According to optB86b-vdW, Ba3Ta2Se9 in P21/c has an a-axis length of 7.320 Å, a lattice parameter b of 12.366 Å, a lattice parameter c of 17.549 Å and a β of 97.29 degrees. Measurements on it find a = 7.358, b = 12.374, c = 17.593 Å (monoclinic Ba3TM2Se9 type, 273 K, single-crystal XRD, on the paper's own axes).

At the LAK level, Mn₃Sn in P6₃/mmc, no. 194 shows an a-axis length of 5.944 Å and a lattice parameter c of 4.699 Å. As measured, it has a = 5.66, c = 4.52 Å (Ni3Sn (D0_19) type, single-phase alloy near 21.4 at.% Sn, X-ray diffraction).